* Cr$_2$UO$_6$ (space group P$\bar{3}$1m, trigonal), temperature: 300, grain: 20, mass of: U, mass: 58.7: Boltzmann equation in r2SCAN+U, with U's mass set to 58.7 (remark: without scattering by spins) directionally averaged κ$_L$ at 300 K from the r2SCAN+U phonon BTE with one element's mass altered 30.96 W m⁻¹ K⁻¹, κ$_L$ along the highest-κ$_L$ direction with one element's mass modified (BTE, r²SCAN+U, 300 K) 31.41 W m⁻¹ K⁻¹, minimum over directions of the lattice thermal conductivity κ$_l$ at 300 K from r2SCAN+U Boltzmann transport with mass substitution on one element 30.07 W m⁻¹ K⁻¹, max/min anisotropy of κ$_{lat}$ at 300 K from the r2SCAN+U phonon BTE with mass substitution on one element 1.04, average isotopically pure lattice thermal conductivity at 300 K (BTE, r2SCAN+U, atomic mass of one element modified) 31.20 W m⁻¹ K⁻¹, κ$_L$ along a at 300 K (r2SCAN+U BTE, one element's mass changed) 31.41 W m⁻¹ K⁻¹
* Li$_2$SiSe$_3$(310) surface (space group Cmc2$_1$, orthorhombic): r2SCAN+D4 surface energy per unit area 0.4 J m-2
* SrAg$_3$F$_6$ (space group Cmmm, orthorhombic): HSE06 hybrid DFT calculated band gap 1.4 eV
* ScB$_3$O$_6$ (space group C2, monoclinic): HSE06 hybrid DFT calculated band gap 6.2 eV
* LaHfSbO$_6$ (space group P312, trigonal): r2SCANh formation energy from the elements -3.0 eV per atom
* Sr$_2$NiSi (space group R3m, rhombohedral): r2SCAN, for the best-conducting or the mean polarisation (remark: above a zero of ε1 at 3.56 eV that is too damped to count) lowest plasmon excitation energy (polarization-averaged or polarized along the best-conducting direction) 10.78 eV
* Li$_5$Ag (space group C2/m, monoclinic): isotropic Eliashberg theory in PBEsol superconducting critical temperature T$_c$ from the isotropic Eliashberg equations 0.2 K
* Zr6ON5 (space group C2/m), (10-1) surface: r2SCAN meta-GGA surface energy per unit area 1.5 J m-2
* Fe$_2$Ni$_3$ (space group I4/mmm, tetragonal): r2SCAN meta-GGA B$_0$ 201 GPa
* Ca2Mn(OH)6 (space group P21/c): HSE06, on the structure from r2SCAN+U, of the electrons alone, at long wavelengths linear birefringence 0.010, refractive index 1.684
* boron subarsenide (B$_6$As): r2SCAN meta-GGA calculated E$_g$^dir 2.97 eV [experiment: B6As (R-3m): smallest direct gap = 3.46 eV (film, room-temperature spectroscopic ellipsometry)]
* Ca$_2$PtN$_2$ (space group I4/mmm, tetragonal): r2SCAN meta-GGA net magnetization 0.0 μB per atom
* ordered Mg$_{0.2}$Zn$_{0.8}$Se(100) surface (space group I$\bar{4}$, tetragonal): r2SCAN meta-GGA surface energy per unit area 0.6 J m-2
* G-phase Ta$_6$Fe$_{16}$Si$_7$ (space group Fm$\bar{3}$m, cubic): r2SCAN meta-GGA formation energy from the elements -0.3 eV per atom
* NdZnGa$_3$ (space group I4mm, tetragonal): linear response in r2SCAN electron-phonon coupling constant λ 0.33
* Mn$_7$GaN$_2$ (space group P4/mmm, tetragonal): r2SCAN meta-GGA shear modulus 79 GPa, Young modulus 194 GPa
* LaAuCd (space group P$\bar{6}$2m, hexagonal): r2SCAN, with independent particles extinction coefficient k of the film at 193 nm 1.63, index of refraction of the film at 193 nm 1.28
* Ba$_6$SnNb$_4$O$_{18}$ (space group R$\bar{3}$m, rhombohedral): r2SCAN meta-GGA shear modulus 66 GPa, Young modulus 169 GPa
* Zr$_2$B (space group R$\bar{3}$m, rhombohedral): r2SCAN meta-GGA net magnetization 0.0 μB per atom
* MgTi$_3$N$_4$ (space group Cmmm, orthorhombic): first-order quasi-harmonic phonons in HSE06 (with r2SCAN's k-mesh correction) quasi-harmonic atomic volume at 300 K (HSE06) 9.51 Å³/atom, fraction of the positive contribution to thermal expansion canceled by modes with negative Grüneisen parameters at 300 K (HSE06) 0.00 %
* FeSbTe (space group P2$_1$/c, monoclinic): r2SCAN+rVV10 κ$_L$ along the highest-κ direction at 300 K (r2SCAN, BTE) 18.61 W m⁻¹ K⁻¹
* Ti$_3$VC$_2$Sb$_2$ (space group P3m1, trigonal): r2SCAN meta-GGA ρ 6.60 g/cm3, energy relative to the most stable decomposition products 32 meV per atom, cohesive energy E$_c$ 5.56 eV per atom, Fermi-level density of states 0.43 per eV per atom
* K$_2$CdGeTe$_4$ (space group I$\bar{4}$2m, tetragonal): MPB, on r2SCAN+rVV10 with the gap of HSE06 (remark: the shortest wavelength that was tried) lower wavelength bound of a waveguide's anomalous-dispersion regime 1214 nm
* CdBeSe$_2$ (space group I$\bar{4}$2d, tetragonal), temperature: 300, bands: hse06, carriers: holes, doping: 19: strained cells' levels (r2SCAN, without spin-orbit coupling) hole deformation potential Ξ$_h$ 1.2 eV